* Y3IrI3 [P21/m]: r2SCAN+rVV10 average Bader volume per Y atom 17.0 Å^3, average Bader volume per Ir atom 34.8 Å^3, average Bader volume per I atom 45.5 Å^3
* Sc3MgZn4 [I4/mmm]: r²SCAN single-crystal elastic constant C11 156 GPa, single-crystal elastic constant C12 10.5 GPa, single-crystal elastic constant C13 61.6 GPa, single-crystal elastic constant C33 115 GPa, single-crystal elastic constant C44 71.9 GPa, single-crystal elastic constant C66 35.1 GPa
* Sr2GeS4 [Ama2]: r2SCAN+rVV10 hole eff. mass (a direction) 1.4 mₑ, b-axis hole effective mass 2.0 mₑ, effective hole mass along the crystallographic c axis 2.9 mₑ
* C9H9NO2 [P-1]: r2SCAN+rVV10 average Bader volume per C atom 9.0 Å^3, average Bader volume per H atom 6.0 Å^3, average Bader volume per O atom 16.5 Å^3, average Bader volume per N atom 14.2 Å^3
* monoclinic WMo₅ [#12]: r²SCAN interband imaginary permittivity ε″ at 3 eV 24, interband imaginary permittivity ε″ at 5 eV 24
* tetragonal Co₂MnGa [#123]: r²SCAN Vzz at the Co nucleus 2.82 ×10²¹ V/m², Co quadrupolar asymmetry parameter ηQ 0.57, magnitude of e²qQ/h at the Co site 28.6 MHz, highest NQR transition frequency for Co 5.92 MHz, Vzz at the Mn nucleus -2.14 ×10²¹ V/m², Mn quadrupolar asymmetry parameter ηQ 0.00
* YAuSnTe3 [Cmcm]: r2SCAN+rVV10 calculated band gap 0.00 eV
* tetragonal Pt₆CuGa₂ [#136]: r²SCAN calculated SOC-corrected band gap 0.00 eV
* orthorhombic Cu₅Au₆Ga [#71]: r²SCAN plasma frequency 7.81 eV, root-mean-square Fermi velocity 10.9 ×10⁵ m/s, λ × ρ0 8.99 ×10⁻¹⁶ Ω m², minimum plasma frequency 7.78 eV, largest principal value of ωp 7.85 eV, ρλ product along the best axis 8.82 ×10⁻¹⁶ Ω m²
* trigonal La₂BiH₂I [#164]: r²SCAN me* (DOS) 0.57 mₑ, conduction band effective density of states Nc at room temperature 1.1e+19 cm^-3, gap to the next-higher conduction band 0.33 eV, mh* 3.9 mₑ, density-of-states mass md* for holes 7.0 mₑ, valence band effective density of states Nv at room temperature 4.7e+20 cm^-3
* orthorhombic CoSbS [#29]: r²SCAN average volume per atom 16.6 Å^3/atom [experiment: CoSbS (Pmn21): volume = 17.15 Å³/atom (diffraction)]
* tetragonal SrBeAsF [#129]: r2SCAN shifted to the HSE06 gap calculated absorption onset energy minus bandgap 0.89 eV, direct absorption edge (α = 10 μm⁻¹) 3.13 eV, optical absorption coefficient for vertical transitions at a wavelength of 589 nm 0.10 per μm, ideal solar conversion efficiency of a 0.5 micron thick PV cell without phonon-assisted absorption 7.5 %
* NaCo2F5 [Cmcm]: r2SCAN+U energy above the ground-state hull 48 meV per atom, mass density 3.82 g cm⁻³
* Ni5IrGe2 [Pbam]: r²SCAN average Bader volume per Ni atom 10.6 Å^3, average Bader volume per Ir atom 16.6 Å^3, average Bader volume per Ge atom 12.0 Å^3
* Ba2Ni2Ag [Immm]: r²SCAN PDOS(EF) of barium 5d orbitals per eV per atom of Ba 0.44, PDOS(EF) of nickel 3d orbitals per eV per atom of Ni 0.39, PDOS(EF) of silver 4d orbitals per eV per atom of Ag 0.036
* tetragonal Ba₂Rh₃PdSb₄ [#115], recoil-free γ-ray resonance absorption by antimony-121: r²SCAN mean isomer shift δ with respect to InSb 1.04 mm/s
* cubic NiAlAs [#216]: r²SCAN interband imaginary permittivity ε″ at 0.5 eV 6.6, interband imaginary permittivity ε″ at 0.75 eV 6.9, interband imaginary permittivity ε″ at 1 eV 8.3, interband imaginary permittivity ε″ at 1.25 eV 10, interband imaginary permittivity ε″ at 1.5 eV 17, interband imaginary permittivity ε″ at 2 eV 15
* trigonal Ba₃CoSn₂O₉ [#164]: r2SCAN+U shifted to the HSE06 gap ordinary index no at 589 nm (E ⊥ c) 2.86, c-axis refractive index at 589 nm 2.65
* tetragonal Hf₂CuAg₃ [#99]: r²SCAN average QTAIM charge of Hf 1.48 e, average QTAIM charge of Cu -0.64 e, average QTAIM charge of Ag -0.78 e
* monoclinic Rh₃PdSn₄ [#6]: r²SCAN N(EF) with SOC 0.42 per eV per atom
* hexagonal Ti₃Ir₃Ge₂Si [#189]: r²SCAN average volume per atom 14.9 Å^3/atom
* orthorhombic Ba₅GeBi₂ [#62]: r2SCAN+rVV10 pressure derivative of the band gap 28.8 meV/GPa, calculated band-gap deformation potential dE_g/d ln V -0.71 eV, calculated direct band gap deformation potential ∂Eg,dir/∂ln V -1.15 eV, bulk modulus under hydrostatic loading 24.8 GPa
* monoclinic Mg₅CoO₆ [#12]: r2SCAN+U Néel point 2.3 K, MFA critical temperature Tc 3.7 K, Curie–Weiss θ -2.0 K, spin-wave bandwidth 0.78 meV, maximum magnon velocity 0.46 km/s, smallest spin wave velocity 0.14 km/s
* PdZr3S6 [R-3]: r²SCAN shear modulus of elasticity 25.2 GPa, E 66.3 GPa, Poisson ratio (ν) 0.32, mass density 4.55 g cm⁻³, bulk modulus under hydrostatic loading 59.7 GPa, universal anisotropic index 4.2